Calculated properties

Crystal  Symmetry  Case  Method  Remark  Result  experiment
KSn2AsBr2  P-6m2  (11-20) surface, 6.3 Å film  HSE  -  ionization potential 4.66 eV  -
InGa3Se2S2  P3m1  Pb substituting for Ga (next to 1 Ga and 3 Se), 1 in 12  PBE+D3(BJ)  -  lattice parameter a 3.794 Å; c 15.86 Å; average nearest-neighbor distance at the 4-coordinate dopant site 2.751 Å; ΔV/V (per-atom volumes) 2.718 %  -
MoWSi2C4  P3m1  Al-for-Si substitution (AlSi) (site 1 of 2), 1-in-8 replacement  r²SCAN  -  energy of substitution 0.57 eV  -
monoclinic ZrO2(0 1 0) slab  P21/c  5.2 Å thin film  HSE  doubtful: the cell's symmetry or starting geometry may have kept it from a lower structure  computed minimum direct energy gap 3.267 eV  bulk ZrO2 (monoclinic, P21/c): smallest direct gap = 5.3 eV (electron energy loss spectroscopy)
SnAuNi2(1 1 0) slab  Fm-3m  4.3 Å thin film  SevenNet-0 (machine-learned potential)  -  surface energy σ 1.03 J/m^2  -
θ-Al2O3  -  -  LDA  -  computed minimum direct energy gap 4.835 eV  Al2O3 (hR10, R-3c): band gap = 8.7 eV (ceramic, >99% purity)
LaNi2P2  I4/mmm  -  PET-OMat-S (machine-learned potential)  -  cell volume per atom 15.6 Å³/atom  volume = 15.47 Å³/atom (diffraction)
NaH  Fm-3m  (001) surface, 16.8 Å film  GGA-PBEsol  -  computed minimum direct energy gap 3.850 eV  -
Ag6Au  R-3  -  PET-OMat-S (machine-learned potential)  -  lowest ω_opt(Γ) (< 0 if imaginary) 72.45 cm^-1  -
Bi2Sb2SeTe5  Pm  -  PBE+D3(BJ)  -  cell volume per atom 31.8 Å³/atom  -
PtK2H4  I4/mmm  -  PBE0@PBE  -  computed minimum direct energy gap 4.676 eV  -
NiFe2  Immm  -  GGA-PBEsol  -  cell volume per atom 11.0 Å³/atom  -